LDA gives the hexagonal RhCu(11-20) surface (P-6m2, no. 187) (4.0 Å film) (remark: doubtful) a largest local magnetic moment (spin contribution) of 0.000 μB.

PET-OMat-S (machine-learned potential) predicts that the monoclinic CoCu(100) surface (C2/m, no. 12) (8.2 Å film) has a specific surface energy of 1.63 J m⁻².

PBEsol gives the rhombohedral ordered Ga0.5Al0.5N(11-20) surface (R-3m, no. 166) (7.3 Å film) an E_vac − E_CBM of 4.53 eV.

PBE+D3(BJ) predicts that a sheet of InGa5Te6 (Cm) (2 layers) has an E_vac − E_CBM of 4.02 eV.

PBEsol predicts that rhombohedral VSiC2 (R3m, no. 160) has a ΔH_f of 0.09 eV atom⁻¹.

SevenNet-l3i5 (machine-learned potential) predicts that cubic ordered Mg0.25Cd0.75O (Pm-3m, no. 221) (remark: doubtful: the cell and its end members may not have kept one structure) has an excess enthalpy over a mechanical mixture of Fm-3m MgO and Fm-3m CdO of 95.03 meV atom⁻¹.

r2SCAN predicts that Nb_{Sn} in tetragonal Cs2SnBrI5 (I4mm, no. 107) (1 in 4) has a substitution energy E_sub of -1.00 eV.

MACE-MPA-0 (machine-learned potential) predicts that Hg_{Ga} in rhombohedral GaAlO3 (R3c, no. 161) (1 in 8) has a substitution energy E_sub of 5.80 eV.

PBEsol gives V_{Ag}^{0} in monoclinic CoAgAs4 (P21/c, no. 14) (24-atom cell) an electronic density of states near the Fermi level (within about 0.4 eV) of 0.383 states/eV per atom.

vdW-DF-cx gives a sheet of WMoTe4 (Cm) (2 layers) (remark: doubtful) an E_vac − E_VBM of 4.77 eV.

RPBE predicts that the orthorhombic ordered LiBiSe1.5S0.5(100) surface (Imm2, no. 44) (11.2 Å film) (remark: doubtful: it includes the strain energy of another functional's geometry) has a specific surface energy of 0.09 J m⁻².

PBE+D3(BJ) predicts that an ultrathin sheet of monoclinic ordered WSe1.5Te0.5 (C2/m, no. 12) (1 layer) (remark: doubtful) has an E_vac − E_VBM of 5.14 eV.

HSE06@PBE predicts that the rhombohedral LiNbO3(11-20) surface (R3c, no. 161) (7.7 Å film) has a theoretical minimum vertical band gap of 4.867 eV. When bulk LiNbO3 (R3c) is measured, the smallest direct gap is 3.8 eV (single crystal, optical absorption).

PBEsol gives the (010) surface of Li3Ga2AlO6 (C2/m) (4.3 Å film) a specific surface energy of 1.78 J m⁻².

PBE gives As substituting for Si in Ti2SiGe (Pmmm) (1 in 8) a substitution energy E_sub of -0.34 eV.

r²SCAN+D3(BJ) predicts that P_{Se} (next to 1 Pt and 2 Sn) in monoclinic SnPtS2Se2 (Pm, no. 6) (1 in 8) has a substitution energy E_sub of 1.67 eV.

rSCAN predicts that N_{O} (next to 1 Sb) in monoclinic Cs2BiSbO4 (C2, no. 5) (12.5% N) has a net spin magnetization integrated over the cell of 1 μB and a largest local magnetic moment (spin contribution) of 0.353 μB.

PBEsol predicts that hexagonal ordered Sn0.5Ge0.5 (P63mc, no. 186) has a V/N of 28.5 Å³/atom.

r²SCAN+D3(BJ) gives an ultrathin sheet of trigonal MoSSe (P-3m1, no. 164) (3 layers) a theoretical minimum vertical band gap of 1.045 eV.

r2SCAN predicts that Bi_{Ge} (site 5 of 5) in monoclinic ordered Si0.5Ge2.5N4 (Pm, no. 6) (1 in 10) (remark: doubtful: the moment doesn't fit the electron count, so bands are partly filled on this k-mesh) has a net spin magnetization integrated over the cell of 0.721 μB and a largest local magnetic moment (spin contribution) of 0.142 μB.

MACE-MPA-0 (machine-learned potential) gives Se_{S}^{0} (next to 1 Nb and 2 W) in a sheet of NbWS2Se2 (36-atom cell, from the pure elements) a ΔE_f of 0.23 eV.

PET-OMat-S (machine-learned potential) predicts that In2SbAs (P-4m2) has a V/N of 33.0 Å³/atom.

PET-OMat-S (machine-learned potential) gives rock-salt BaSe a V/N of 37.4 Å³/atom. Experimentally, it has a volume of 35.94 Å³/atom (diffraction).

r2SCAN gives the (100) surface of D022 VAl3 (I4/mmm) (9.4 Å film) an electronic density of states near the Fermi level (within about 0.2 eV) of 0.592 states/eV per atom.

PBE gives Fe substituting for Pd in LiPd2Cu (Fm-3m) (1 in 16) an electronic density of states near the Fermi level (within about 0.4 eV) of 0.534 states/eV per atom, a spin polarization near E_F of -29.42 %, a net spin magnetization integrated over the cell of 3.925 μB and a largest local magnetic moment (spin contribution) of 3.190 μB.

r2SCAN predicts that orthorhombic ordered Al0.5Ga0.5Sb0.25As0.75 (Cmm2, no. 35) has a ρ of 4.602 g/cm^3, a mean NN distance of 2.493 Å, an a-axis lattice constant of 8.197 Å, a lattice constant b of 8.207 Å, a unit-cell parameter c of 5.791 Å and an average distance d_avg from Al to the 4 nearest atoms of 2.510 Å.

PBE+D3(BJ) gives trigonal MgBrI (P3m1, no. 156) a theoretical minimum vertical band gap of 3.264 eV.

mBJ predicts that Ge_{N} (next to 3 Ga and 3 Sc) in trigonal YScGaN3 (P3m1, no. 156) (1 in 12) has a largest local magnetic moment (spin contribution) of 0.251 μB.

WC predicts that chalcopyrite CuInS2 (I-42d, no. 122) has a ΔH_f of -0.50 eV atom⁻¹. When CuInS2 (I-42d) is measured, the formation enthalpy is -222 kJ/mol (give or take 0.034, from 902 to 1,110 K, by Knudsen-cell mass spectrometry).

r2SCAN gives monoclinic ordered MgSe0.4Te0.6 (C2/m, no. 12) a minimum atomic pair distance r_min of 2.703 Å.

LDA predicts that V_{Ca}^{0} in trigonal BaCa2Sb2 (P-3m1, no. 164) (30-atom cell) has an average nearest-neighbor outward relaxation at the defect site of 0.142 Å and a largest displacement of a host atom of 0.377 Å.

PBE predicts that Sb_{Se} in trigonal ordered MgS0.5Se0.5 (P3m1, no. 156) (1 in 9) has a net spin magnetization integrated over the cell of 1 μB and a largest local magnetic moment (spin contribution) of 0.258 μB.